Simulation summary

| Formula | Space group | System | Method | Remark | Result | experiment |
|---|---|---|---|---|---|---|
| VIr8 | - | (110)-oriented film, roughly 11 Å in thickness, a {100} face of the cubic parent, outermost iridium substituted with rhodium | r2SCAN meta-GGA | - | density of states within about 0.2 eV of the Fermi level 1.080 states/eV per atom | - |
| Ag7Al | P4/mmm, no. 123 | Zn incorporated on the Al sublattice, on 1 of 4 sublattice sites | DFT (PBEsol) | - | substitution energy 0.17 eV | - |
| ordered MoSe1.5Te0.5 | P-6m2, no. 187 | - | HSE06+D3(BJ) | - | computed widest gap near the Fermi level 0.955 eV; computed gap between filled and empty levels 0.955 eV | MoSe1.5Te0.5 (alloy, P63/mmc): optical gap = 1.42 eV (1 layer, photoluminescence peak) |
| YbCuBi(10-10) slab | P6_3mc, no. 186 | 4.0 Å thick film | MACE-MPA-0 (machine-learned potential) | - | surface energy 0.72 J/m² | - |
| Zr3Rh2NiGa3 | P-62m, no. 189 | - | DFT (PBEsol) | - | lowest optical phonon at the zone centre (negative if imaginary) 113.2 cm⁻¹ | - |
| Fe3Al4 | C2/m | - | HSE03 | - | computed band gap 0.00 eV | - |
| Zn2SiO4-II | - | Ru incorporated on the Zn sublattice, on 1 of 16 sublattice sites | r2SCAN+rVV10 | doubtful | computed widest gap near the Fermi level 1.759 eV | undoped Zn2SiO4 (willemite, R-3): band gap = 5.4 eV |
| Co2Pt3Ni4 | C2/m, no. 12 | Ag incorporated on the Pt sublattice (next to 3 Co, 7 Ni and 2 Pt), on 1 of 12 sublattice sites | r2SCAN meta-GGA | - | density of states within about 0.4 eV of the Fermi level 0.876 states/eV per atom; spin polarisation near the Fermi level -67.85 %; net spin moment of the cell 32.48 μB; largest spin moment on one atom 2.127 μB | - |
| SrZnO2(100) slab | Pna2_1, no. 33 | 9.4 Å thick film | HISS | - | computed band gap 3.91 eV | SrZnO2 (Pnma): band gap = 3.95 eV (nanostructure, optical absorption edge) |
| AuCu2Ag4In2 | Cm, no. 8 | - | r2SCAN meta-GGA | - | transverse speed of sound in a polycrystal 1.327 km/s; elastic Debye temperature 174.4 K | - |
| Ba4SnPbBi5 | Pm, no. 6 | - | DFT-LDA | - | formation energy -0.76 eV per atom | - |
| ordered In0.5Al0.5P0.5Sb0.5(11-20) slab | P3m1, no. 156 | 4.2 Å thick film | HSE06 hybrid DFT | - | electron affinity 3.50 eV | - |
| Nb4AlC3 MAX phase | - | Cd incorporated on the Nb sublattice (3-fold site), 4.17% Cd substitution | DFT (PBEsol) | - | density of states within about 0.4 eV of the Fermi level 0.292 states/eV per atom | - |
| RhNi4CuAl6 | Amm2, no. 38 | neutral H interstitial, supercell of 24 atoms | r2SCAN+rVV10 | - | density of states within about 0.4 eV of the Fermi level 0.340 states/eV per atom | - |
| Sr2CN2F2 | P-3m1 | (11-20) surface, 10.0 Å film | HISS | - | electron affinity 0.84 eV | - |
| YCo2Si2 | I4/mmm | (100) surface, 7.7 Å film | DFT (PBEsol) | - | density of states within about 0.2 eV of the Fermi level 0.805 states/eV per atom | - |
| ordered AgCNTe0.25S0.75 | Pm, no. 6 | - | TPSS | doubtful: it includes the strain energy of another functional's geometry | energy of mixing from AgCNS and AgCNTe in the Pnnm structure 7.671 meV/atom | - |
| Ga2ScAlO6 | R3 | - | WC | - | volume 10.0 Å³ per atom | - |
| LaCuIrGe2 | I-4m2 | (100) surface, 6.3 Å film | r2SCAN meta-GGA | - | surface energy 1.23 J/m² | - |
| Ga2Te2Se | Cc, no. 9 | - | HSE06 hybrid DFT | - | formation energy -0.51 eV per atom | - |
| WPd3Cu2 | P4/mmm, no. 123 | vanadium incorporated on the W sublattice, on 1 of 4 sublattice sites | DFT-LDA | doubtful: it includes the strain energy of another functional's geometry | substitution energy -0.32 eV | - |
| ordered SiS0.5Se1.5 | C2/m, no. 12 | - | HSE06+D3 | - | volume 29.2 Å³ per atom | - |
| RhPt(10-11) slab | R-3m, no. 166 | 7.0 Å thick film | DFT (PBEsol) | - | density of states within about 0.2 eV of the Fermi level 1.842 states/eV per atom | - |
| Sc3Pd2(100) slab | P4/mbm, no. 127 | 7.3 Å thick film | r2SCAN meta-GGA | - | mean distance to the nearest neighbour 2.692 Å; distance between the film's outermost nuclei 5.833 Å; shortest distance between two atoms 2.650 Å | - |
| Ni2SnSb | P-6m2, no. 187 | - | DFT (PBEsol) | - | formation energy -0.33 eV per atom | - |
| Cr2CoGe | F-43m, no. 216 | - | MACE-MPA-0 (machine-learned potential) | - | bulk modulus 187 GPa | - |
| K2NaInAs2 | C2/c, no. 15 | P incorporated on the As sublattice, on 1 of 8 sublattice sites | r2SCAN+D3(BJ) | doubtful: it includes the strain energy of another functional's geometry | substitution energy 0.23 eV | - |
| A15 Nb3Au | - | - | DFT-LDA | - | density of states within about 0.4 eV of the Fermi level 1.182 states/eV per atom | - |
| LaYCN2O2 | P3m1 | - | TASK | - | computed widest gap near the Fermi level 5.346 eV; computed gap between filled and empty levels 5.346 eV | - |
| Hf3MnPd2 | P4mm, no. 99 | - | SOGGA | - | net magnetic moment 0.52 μB per atom | - |
| ordered Rb0.5K0.5Cl(110) slab | Fm-3m, no. 225 | 10.8 Å thick film | HSE06 hybrid DFT | - | ionization potential 6.39 eV | - |
| Zr5FeSb3 | P63/mcm | Bi substituting for Sb, 1 in 12 | HSE06 hybrid DFT | - | density of states within about 0.4 eV of the Fermi level 0.487 states/eV per atom; spin polarisation near the Fermi level 10.71 % | - |